DFT results

ScInZnSe3 (#63), neutral Vac_In, 36-atom simulation cell by DFT-HSE06 -> calculated widest gap near the Fermi level 1.816 eV, calculated gap between filled and empty levels 0.000 eV
Sc2In3GaN6 (Pm), neutral In-on-Sc antisite (site 2 of 2), 24-atom cell by DFT-r2SCAN -> calculated widest gap near the Fermi level 0.886 eV, calculated gap between filled and empty levels 0.886 eV
CdBi2PbO6 (#146), S_O (site 1 of 2), 1 out of 24 by DFT-HSE06 -> calculated widest gap near the Fermi level 2.499 eV, calculated gap between filled and empty levels 2.499 eV
ScInN2 (#156), Y_Sc (site 2 of 2), 1 out of 8 by GW (G₀W₀@HSE06) -> calculated widest gap near the Fermi level 2.239 eV, calculated gap between filled and empty levels 2.239 eV
Cu3AsS4 (#31), Te_S (site 2 of 3), 1 out of 16 by HSEsol+SOC (remark: doubtful) -> calculated widest gap near the Fermi level 1.006 eV [experiment: undoped Cu3AsS4 (Pmn21): band gap = 1.24 eV]
LaGaSe2 (#6) by DFT-HSE06 -> calculated widest gap near the Fermi level 0.918 eV, calculated gap between filled and empty levels 0.918 eV
In2Te5 (#1) by HSE06+D3(BJ) -> calculated widest gap near the Fermi level 1.256 eV, calculated gap between filled and empty levels 1.256 eV
Mg2AuGaSe4 (#121), neutral Vac_Ga, 32-atom simulation cell by DFT-HSE06 (remark: doubtful) -> calculated widest gap near the Fermi level 1.550 eV, net spin moment of the cell 2.994 μB
BaSr3S4 (#123), neutral Vac_Sr (site 2 of 2), 32-atom simulation cell by DFT-HSE06 -> calculated widest gap near the Fermi level 3.125 eV, calculated gap between filled and empty levels 0.000 eV, net spin moment of the cell 2 μB, largest spin moment on one atom 0.387 μB
Ga9TeSe5S3 (#157), middle dopant pair by GW (G₀W₀@r2SCAN) -> calculated widest gap near the Fermi level 2.031 eV, calculated gap between filled and empty levels 2.031 eV
Ga2Al4N3P3 (Cm), neutral N vacancy (site 2 of 3), 24-atom cell by DFT-HSE06 (remark: doubtful) -> calculated widest gap near the Fermi level 0.229 eV
CuHg2BS4 (I-4) by DFT-HSE06 -> calculated widest gap near the Fermi level 1.288 eV, calculated gap between filled and empty levels 1.288 eV